Formula  Symmetry  Case  Theory  Remark  Computed band-gap energy [eV]  lab value
ZrCuAgS₃  Cmcm  -  WC  -  0.5  -
β-trisilicon tetranitride  P6₃/m  biaxially strained by +1% in the (10-10) plane  GFN1-xTB (tight binding)  -  4.9  unstrained Si3N4 (amorphous): band gap = 5.0 eV (stoichiometric)
AuGaSe2  P4/nmm  -  DFT (PBEsol)  -  0.0  -
PtHfS₂Te₂  Pm  biaxially strained by -1% in the (001) plane  rev-vdW-DF2  -  0.0  -
InGaN2  Pmn21  +2% uniaxial strain along [010], other dimensions held  DFT (PBE)  -  0.2  In0.5Ga0.5N (alloy, wurtzite, P63mc): band gap = 1.75 eV (film, 295 K, optical absorption)
BaMg2P2  P-3m1  -  revPBE  -  1.2  -
Ga₄NAs₃  Cmmm  at a pressure of 4 GPa  DFT (PBE)  -  0.0  -
rutile tin(IV) oxide  P4₂/mnm  at a pressure of 6 GPa  PBE0@PBE  -  3.4  SnO2 (P42/mnm): band gap = 3.5 eV (n-type electrode)
CaF2-type nickel disilicide  -  biaxially strained by -0.8% in the (110) plane  DFT (PBE)  -  0.0  -
PbZrSr₂O₆  C2/m  -  DFT-LDA  -  1.9  -
ordered InGa₀.₅Al₀.₅O₃  Cm  -  revTPSS  -  1.8  -
Hf3MoSi4  Pm  -  DFT (PBEsol)  -  0.0  -
Co₃Cu  P-6m2  +2.25% shear, axes [1-100] and [0001]  DFT (PBE)  -  0.0  -
GeTiO₄  P6₃mc  -  DFT (PBEsol)  -  4.4  -
ordered NaBr₀.₂₅Cl₀.₇₅  Pm-3m  biaxially strained by +4.5% in the (001) plane  DFT (PBEsol)  -  4.5  -
ferroelectric LiTaO3  R3c  -3% biaxial strain in the (0001) plane  HSE06@PBE  -  5.7  unstrained LiTaO3 (R3c): band gap = 4.8 eV (powder, UV-vis diffuse reflectance)
cubic antiperovskite Ca₃NBi  -  -  DFT-LDA  -  0.2  -
ordered CdS₀.₁₂₅Se₀.₈₇₅  Pm  +6.75% shear, axes [100] and [001]  PBE+D3(BJ)  -  0.6  -
In₄CuAu  I422  -  WC  -  0.0  -
Al₃PAs₂  Imm2  -  HSE06@PBE  -  2.1  -
MgCdZn2O4  P3m1  -  HSE06@PBE  -  1.9  -
CdSiNSb  P3m1  under uniaxial strain of +1.5% in the [1-100] direction  RPBE  -  0.0  -
W4GeSi7  Pm  +1.6% biaxial strain in the (001) plane, other dimensions held  DFT (PBEsol)  -  0.0  -
Ru4Ge3Sn  R3  +0.8% biaxial strain in the (0001) plane  vdW-DF-cx  doubtful: the gap is so narrow that the bands may be crossed or inverted  0.0  -